Calculated properties

Within DFT-HSE06, Sc4P3Se (I4/mmm) is found to have a computed band gap of 0.00 eV.
PtIrAl2 (I-4m2) was studied in DFT (LDA), where its density of states within about 0.2 eV of the Fermi level equals 0.445 states/eV per atom and its mean Fermi velocity equals 5.194 10⁵ m/s.
2H-gold was studied in MS2, where its density of states within about 0.2 eV of the Fermi level equals 0.294 states/eV per atom and its mean Fermi velocity equals 13.01 10⁵ m/s.
Within MACE-MPA-0 (machine-learned potential), GaBP2 (R3m) (biaxially strained by +1.5% in the (10-10) plane) is found to have a volume of 16.1 Å³/atom.
When Pd2Si (P-62m) is measured, the resistivity is 30 μΩ cm. Pd2Si (R-3m) was studied in DFT-r2SCAN, where its phonon-limited resistivity at 300 K equals 7.2 μΩ cm.
ZnSnBi2 (I-42d) was studied in DFT-r2SCAN, where its density of states within about 0.2 eV of the Fermi level equals 0.054 states/eV per atom.
BaGa (R-3m) (under uniaxial strain of -1.5% in the [11-20] direction) was studied in PET-OMat-S (machine-learned potential), where its volume equals 39.8 Å³/atom.
Within DFT-r2SCAN, Y2HfIn3 (P4/mmm) (in the Sc2HfIn3 lattice) is found to have a resistivity times mean free path, ρλ (along c) of 25.46 10⁻¹⁶ Ω m².
Within DFT-PBEsol, ordered Cd0.5Zn0.5S (R3m) (remark: doubtful) is found to have a static permittivity of 9.7.
CsLaIn2I6 (R3) (biaxially strained by +1.6% in the (0001) plane) was studied in DFT-r2SCAN (remark: without LO-TO splitting), where its top optical phonon equals 124 cm-1.
Within DFT-r2SCAN, CaZnO2 (P-4m2) is found to have a density of 4.406 g/cm³, a mean distance to the nearest neighbour of 2.067 Å, a lattice constant a of 3.842 Å, a lattice constant c of 3.510 Å and a mean distance from the Ca site to its 4 nearest neighbours of 2.258 Å.
CaAl2Te4 (P4/nbm) (biaxially strained by -1% in the (001) plane) was studied in SevenNet-l3i5 (machine-learned potential), where its volume equals 31.7 Å³/atom.
NiCu3 (C2/m) was studied in DFT-r2SCAN (remark: doubtful), where its spin polarisation near the Fermi level equals -29.84 %.
Within rVV10, AgHg2BSe4 (I-4) (remark: doubtful: it includes the strain energy of another functional's geometry) is found to have an energy of formation of -0.05 eV/atom.
Within DFT-HSE06, ZrSn2O6 (P-31m) is found to have a computed band gap of 5.11 eV.
Experimentally, Cu2CdSnS4 (tetragonal, I-42m) has a density of 4.75 g/cm³ (experimental). Cu2CdSnS4 (I-4) was studied in DFT-PBEsol, where its density equals 4.880 g/cm³, its mean distance to the nearest neighbour equals 2.326 Å, its lattice constant a equals 5.475 Å, its lattice constant c equals 11.04 Å and its mean distance from the Cd site to its 4 nearest neighbours equals 2.517 Å.
ordered MgSe0.25Te0.75 (I-42m) (biaxially strained by +0.8% in the (001) plane) was studied in DD-RSH-CAM+SOC, where its computed smallest direct gap equals 3.392 eV.
Ti2NbSi2 (P4/mbm) (under uniaxial strain of +1.5% in the [110] direction) was studied in r2SCAN+SOC, where its computed band gap equals 0.00 eV.
RaZrO3 (Pm-3m) was studied in DFT (LDA), where its volume equals 14.7 Å³/atom.
La3In2Ge (P-3m1) was studied in DFT (LDA) (remark: doubtful: it includes the strain energy of another functional's geometry), where its energy of formation equals -0.57 eV/atom.
Ga4Te3Se (P3m1) was studied in MACE-MPA-0+D3(BJ) (machine-learned potential), where its volume equals 28.2 Å³/atom.
Within DFT-r2SCAN, ZnCd3S2Te2 (Fmm2) (remark: doubtful) is found to have a static permittivity of 10.5.
Within DFT-r2SCAN, NaLi2AsBr6 (R-3) is found to have a volume of 27.0 Å³/atom.
Within DFT-HSE06, Y2InSe (R-3m) is found to have a density of states within about 0.2 eV of the Fermi level of 0.359 states/eV per atom and a mean Fermi velocity of 6.060 10⁵ m/s.
As measured, MgSe (Fm-3m) has a formation enthalpy of -293 kJ/mol (powder, tabulated experimental enthalpy). Within DFT-PBEsol, B1 magnesium selenide is found to have an energy of formation of -1.27 eV/atom.
Within DFT-r2SCAN, MgLu2O4 (Imma) is found to have a volume of 13.2 Å³/atom.
In experiments on unstrained VO2 (monoclinic M), the band gap is 0.7 eV (approximate, insulating low-temperature phase). Within HSEsol, rutile vanadium dioxide (biaxially strained by +1.5% in the (110) plane) is found to have a computed band gap of 0.00 eV.
TlPSSe2 (Immm) (in the CsPSSe2 lattice) was studied in DFT-HSE06, where its computed smallest direct gap equals 2.314 eV.
HfScAu8Zn2 (P-1) (under 3 GPa pressure) was studied in DFT-r2SCAN, where its longest distance from Zn to its first shell of neighbours equals 3.305 Å and its change in volume equals -2.056 %.
MgCaTe2 (P4/mmm) was studied in GLLB-SC, where its hole mass (harmonic mean over directions) equals 0.343 m_e.
CuInSn (F-43m) was studied in DFT-r2SCAN, where its electron-phonon coupling constant λ equals 0.414 and its electrons' mean free path at 300 K equals 13.57 nm.
Within DFT (LDA), Mo2S2SeTe (Cm) (remark: doubtful) is found to have a mean electron mass of 0.62 m_e.